Simulation summary

I on Te's site in TiGeTe6 [C2/m] (site 4i at 0.35 0 0.98, in the growth that favours it most) was studied in r2SCAN+rVV10 with HSE06 band edges, where its formation energy with Fermi level in mid gap equals 1.00 eV.
Within r2SCAN, Hf8C4N [R-3m] is found to have a formation energy of -1.02 eV/atom.
The Al–Cr antisite pair in tetragonal Cr2Al [I4/mmm, tetragonal] (charge: 0) was studied in r2SCAN, where its energy to exchange two nearby atoms equals 0.43 eV.
Within r2SCAN with HSE06 band edges, Fe on Zn's site in ZnAlPSe [R3m] (in the growth that favours it most) (remark: further charges may be stable) is found to have a formation energy with Fermi level at valence band top (charge +1) of 0.21 eV, a formation energy with Fermi level at valence band top (charge 0) of 0.95 eV and a formation energy with Fermi level at valence band top (charge -1) of 3.19 eV.
Within r2SCAN, CuAu-type copper indium disulfide is found to have a formation energy of -0.64 eV/atom. In the lab, CuInS2 (I-42d) shows a formation enthalpy of -222 kJ/mol (give or take 0.034, from 902 to 1,110 K, by Knudsen-cell mass spectrometry).
The (10-10) surface of hexagonal ZrBe5 [P6/mmm, hexagonal] (terminated by Be over 2 Be) was studied in r2SCAN, where its work function equals 4.67 eV.
tetragonal strontium dioxide [I4/mmm, tetragonal] was studied in r2SCAN, where its calculated least direct gap equals 3.48 eV.
The (110) surface of Cu3Au-type HfRh3 (terminated by a half-occupied layer of Rh over HfRh) was studied in r2SCAN, where its tensile surface stress averaged over directions equals 1.9 N/m.
The (011) surface of orthorhombic Sr3CaFe4O12 [Amm2, orthorhombic] (terminated by a half-occupied layer of O over SrCaFe2O2, 4 O and Sr2Fe2O) was studied in r2SCAN, where its work function equals 5.83 eV.
A F dopant on a Te site (F_Te) in monoclinic Cu2HgSiTe3S [Cm, monoclinic] (position 2a, x/a = 0.64, y/b = 0, z/c = 0.19) was studied in r2SCAN+rVV10 with HSE06 band edges (remark: further charges may be stable), where its transition level above valence band (+1/-1) equals 0.47 eV and its transition level below conduction band (+1/-1) equals 0.32 eV.
An Y vacancy defect (Vac_Y) in cubic NaYRuH6 [F-43m, cubic] (in the growth limit that most favours this defect) was studied in r2SCAN with HSE06 band edges (remark: further charges may be stable), where its formation energy with Fermi level at valence band top (charge +3) equals 4.24 eV, its formation energy with Fermi level at valence band top (charge +2) equals 4.61 eV, its formation energy with Fermi level at valence band top (charge +1) equals 5.62 eV, its formation energy with Fermi level at valence band top (charge 0) equals 7.06 eV, its formation energy with Fermi level at valence band top (charge -1) equals 8.67 eV and its formation energy with Fermi level at valence band top (charge -2) equals 11.55 eV.
Within r2SCAN, the dilute limit of Ga doping in MnP-type palladium monosilicide [Pnma, orthorhombic] (remark: it replaces Si) is found to have a heat of solution at saturation of -0.18 eV and a change of volume of 1.0 Å³ per solute atom.
Within HSE06, a pair made of a F dopant on an O site and a Sc dopant on a Hf site (F_O–Sc_Hf) in monoclinic hafnium zirconate [Pc, monoclinic] (ordered alloy) is found to have a transition level above valence band (+1/0) of 0.48 eV, a transition level below conduction band (+1/0) of 5.10 eV, a transition level above valence band (0/-1) of 5.45 eV, a transition level below conduction band (0/-1) of 0.13 eV, a transition level above valence band (-1/-2) of 5.50 eV and a transition level below conduction band (-1/-2) of 0.08 eV.
The (001) surface of Bi2Fe2Ga2O9 [Pbam] (ending in half a plane of Bi2O2 over 2 O, from the bulk band edges) was studied in HSE06, where its electron affinity equals 2.38 eV.
A neutral Ga vacancy defect (Vac_Ga) in langasite-type barium niobium gallium silicate (Ga-rich regime) was studied in r2SCAN, where its unrelaxed formation energy equals 10.99 eV and its change of net moment equals 1 μB.
Within r2SCAN with HSE06 band edges, a Mg antisite on the Ba site (Mg_Ba) in tetragonal BaMgO2 [P4/nmm, tetragonal] (in the growth limit that most favours this defect) is found to have a formation energy with Fermi level in mid gap of 1.83 eV.
Zn on Mg's site in MgZn3Se4 [I-42m] (in the growth that favours it most) was studied in r2SCAN with HSE06 band edges, where its formation energy with Fermi level at valence band top (charge +2) equals 0.78 eV and its formation energy with Fermi level at valence band top (charge 0) equals -0.03 eV.
A Te antisite on the P site (Te_P) in tetragonal CuIn3P2Te2 [P-4m2, tetragonal] (in the growth limit that most favours this defect) was studied in r2SCAN+rVV10 with HSE06 band edges, where its formation energy with Fermi level at valence band top (charge +1) equals 0.04 eV and its formation energy with Fermi level at valence band top (charge 0) equals 0.84 eV.
Within HSE06, an Y vacancy defect (Vac_Y) in monoclinic Y4Ga2O9 [P21/c, monoclinic] (4e (0.41, 0.63, 0.06)) (remark: further charges may be stable) is found to have a transition level above valence band (-1/-3) of 1.59 eV and a transition level below conduction band (-1/-3) of 3.75 eV.
Within r2SCAN+rVV10 with HSE06 band edges, a Ga dopant on a Ge site (Ga_Ge) in cristobalite-like germanium(IV) selenide [I-42d, tetragonal] (in the growth limit that most favours this defect) is found to have a formation energy with Fermi level in mid gap of 0.08 eV.
A dilute Al solute in ZrCu4Ag [F-43m] was studied in r2SCAN (remark: it replaces Cu), where its heat of solution at saturation equals 0.09 eV and its change of volume equals 3.1 Å³ per solute atom.
The (10-1) surface of monoclinic Ga(SO4)F [C2/c, monoclinic] (terminated by O over GaSO2F) was studied in r2SCAN, where its surface energy equals 0.67 J/m2.
monoclinic MnSb4Se7 [Cm, monoclinic] was studied in r2SCAN+rVV10, where its layer thickness between outermost nuclei equals 10.18 Å, its layer spacing in the crystal equals 12.15 Å and its shortest contact between layers equals 3.24 Å.
The (110) surface of cubic NbFe4Ru [F-43m, cubic] (terminated by a half-occupied layer of Fe over NbFe2Ru) was studied in r2SCAN, where its tensile surface stress averaged over directions equals 2.5 N/m.
Within r2SCAN, the (111) surface of cubic VW3 [Fm-3m, cubic] (terminated by a half-occupied layer of V over W) is found to have an outer atoms move out from slab middle (V) of -0.31 Å.
The dilute limit of Mg doping in orthorhombic Y3Cu4Ge4 [Immm, orthorhombic] was studied in r2SCAN (remark: it replaces Cu; with a chemical potential of -0.33 eV for the replaced atom), where its heat of solution from its element equals -0.09 eV.
Within r2SCAN+rVV10, the (0001) surface of 6R-tantalum(IV) selenide [R3m, rhombohedral] (terminated by Se over Ta, Se and Se and, on the other side, terminated by Se over Ta) is found to have a mean surface energy of 0.21 J/m², a cleavage energy of 26.1 meV/Å² and a mean tensile surface stress averaged over directions of -0.1 N/m.
Within r2SCAN, the Co–Fe antisite pair in cubic CoFeRh4S8 [F-43m, cubic] (charge: 0) is found to have an energy to exchange two nearby atoms of 0.13 eV.
Within HSE06, N on Te's site in Ag2ZnSnTe4 [I-4] is found to have a transition level above valence band (0/-1) of 0.04 eV and a transition level below conduction band (0/-1) of 0.84 eV.
Within r2SCAN with HSE06 band edges, a Cl dopant on an O site (Cl_O) in y-YPS (Wyck. 4f, x/a = 0.33, y/b = 0.08, z/c = 0.59) (remark: further charges may be stable) is found to have a transition level above valence band (+1/-1) of 5.40 eV and a transition level below conduction band (+1/-1) of 1.67 eV.
N at an interstitial site (N_i) in elemental silicon was studied in r2SCAN with HSE06 band edges, where its transition level above valence band (+1/0) equals 0.53 eV, its transition level below conduction band (+1/0) equals 0.62 eV, its transition level above valence band (0/-1) equals 0.93 eV and its transition level below conduction band (0/-1) equals 0.22 eV. Experimentally, Si (Fd-3m) has a defect level below the conduction band of 0.142 eV (for N, donor, implanted at 625 C, possibly interstitial N) and a defect level below the conduction band of 0.142 eV (for N, donor, ion implanted at 625 C, possibly interstitial N).
monoclinic Ga7BN8 [Cm, monoclinic] was studied in r2SCAN, where its nearest neighbours (B–N) equals 1.64 Å and its nearest neighbours (Ga–N) equals 1.89 Å.